First-principles data

| formula | symmetry | system | theory | remark | result | observed |
|---|---|---|---|---|---|---|
| B2 LaHg | - | - | PBEsol | - | V/N 28.3 Å3/atom | volume 28.25 Å³/atom (diffraction) |
| NiSi | P63/mmc | started as NiAs type | PBE | - | compression modulus 164 GPa | NiSi (Pnma): bulk modulus 165 GPa (powder, 300 K, synchrotron X-ray diffraction in a diamond anvil cell) |
| SrHfBi2Sb4 | P4/mmm | at 3 GPa | r²SCAN+rVV10 | doubtful: the k-mesh, or the interpolation on it, may be too coarse | density of states at the Fermi level 0.681 states/eV per atom | - |
| Ti2RuCu | P4mm | - | PET-OMat-S (machine-learned potential) | - | formation energy -0.20 eV per atom | - |
| CsRbLi4I6 | C2/m | - | PBEsol | - | V/N 35.2 Å3/atom | - |
| CoNi3Al4 | Im-3m | +1% equibiaxial strain in (001) | LDA | - | D(E) averaged from about 0.2 eV below to about 0.2 eV above EF 0.581 states/eV per atom; spin polarization around the Fermi energy -18.67 %; largest atomic spin magnetic moment 0.530 Bohr magnetons | - |
| ordered CdS0.25Se0.5Te0.25 | P3m1 | +1% equibiaxial strain in (0001) | PET-OMAD-S (machine-learned potential) | - | V/N 29.0 Å3/atom | - |
| GaVTe4 | P-6m2 | on the lattice of AlVTe4 | PBE+D3(BJ) | - | mean nearest-neighbour (NN) spacing 2.755 Å; mean Ga-site bond distance (CN = 6) 2.808 Å | - |
| LiRuF6 | R-3 | - | PBE | - | V/N 13.8 Å3/atom | - |
| Al3V3As8 | P-6 | - | PBEsol | - | formation energy 0.09 eV per atom | - |
| Al3P2Sb | P3m1 | - | PET-OMAD-S+D3(BJ) (machine-learned potential) | - | single-crystal elastic constant C44 31.06 GPa; VRH Poisson's ratio 0.304; HV (empirical estimate) 4.955 GPa; polycrystalline longitudinal sound velocity 5.971 km/s; transverse acoustic velocity vT in polycrystalline form 3.166 km/s; ΘD (elastic) 373.9 K | - |
| NbWMo5 | Fmm2 | +1.6% uniaxial deformation along [001] | PBEsol | - | D(E) averaged from about 0.2 eV below to about 0.2 eV above EF 0.524 states/eV per atom; E_strain 3.472 meV/atom; uniaxial stress (+ tensile, − compressive) 4.839 GPa | - |
| CsAu3AsCl | P3m1 | - | PBEsol | - | electron band mass 0.18 m0 | - |
| ordered Hg0.5Mg0.5Te | P63mc | - | MACE-MPA-0 (machine-learned potential) | without LO-TO splitting | maximum zone-center phonon frequency (no LO-TO splitting) 244 cm-1 | - |
| Sn3S4Se2 | - | 2D slab | PBEsol | doubtful | CBM depth below vacuum 5.12 eV | - |
| ordered In0.5Al0.5As0.5Sb0.5 | P3m1 | +0.75% equibiaxial strain in (10-10) | LDA | - | E_strain 1.047 meV/atom; avg. in-plane stress (+ = tension) 0.801 GPa | - |
| Ge5SnN8 | Pm | +0.5% biaxial strain in the (100) plane | r2SCAN | - | calculated smallest direct gap 2.013 eV | - |
| MnFeTe2 | P-3m1 | +1% equibiaxial strain in (0001) | MACE-MPA-0 (machine-learned potential) | - | V/N 21.0 Å3/atom | - |
| Ta2S5 | Cmmm | - | LDA | doubtful: it includes the strain energy of another functional's geometry | formation energy -0.74 eV per atom | - |
| MoSe2 | - | 2D slab, lattice fixed to that of MoS2 | HSE06 | - | calculated smallest direct gap 2.458 eV | - |
| ordered In0.2Ga0.8P0.6As0.4 | R3m | - | LDA | - | electron band mass 0.07 m0 | - |
| NbVMoO8 | Cm | - | PBEsol | - | V/N 13.3 Å3/atom | - |
| PdNiGeSi | P21/m | +4.5% equibiaxial strain in (001) | CHGNet 0.3.0 (machine-learned potential) | - | E_strain 8.721 meV/atom; avg. in-plane stress (+ = tension) 1.873 GPa | - |
| L12 AgPt3 | Pm-3m | - | PBE | doubtful | average Fermi velocity 3.801 10⁵ m/s | - |
| TiSeTe | - | 2D slab, lattice fixed to that of MoSeTe | PBE | without LO-TO splitting | maximum zone-center phonon frequency (no LO-TO splitting) 332 cm-1 | - |
| ordered Sn0.375Si0.625 | Cm | -3.6% axial strain along [100] at fixed cross-section | PET-OMat-S (machine-learned potential) | - | E_strain 12.76 meV/atom; uniaxial stress (+ tensile, − compressive) -4.498 GPa | - |
| ZrZn3 | P63/mmc | - | PBE | - | V/N 16.5 Å3/atom | - |
| Hf2TiVO8 | P2 | -2.4% uniaxial deformation along [010] | PBEsol | - | a 5.513 Å; cell length b 5.332 Å; c-axis length 5.724 Å; density 6.549 g cm⁻³; mean nearest-neighbour (NN) spacing 1.926 Å; minimum first-shell distance around Hf 2.027 Å | - |
| ordered Mg0.5Zn0.5SiO3 | R3 | - | PBEsol | doubtful: it includes the strain energy of another functional's geometry | formation energy -2.57 eV per atom | - |
| cubic InAs | F-43m | - | CHGNet 0.3.0 (machine-learned potential) | - | V/N 29.6 Å3/atom | volume 27.79 Å³/atom (diffraction) |
| Sc3InN4 | Cmmm | +2.4% biaxial strain in the (001) plane | PBEsol | - | lowest optical-branch frequency at the BZ center (negative for an imaginary mode) 126.1 cm-1 | - |
| WCrS2Se2 | P3m1 | - | LAK | doubtful: the gap is so narrow that the bands may be crossed or inverted | calculated band gap 0.12 eV | - |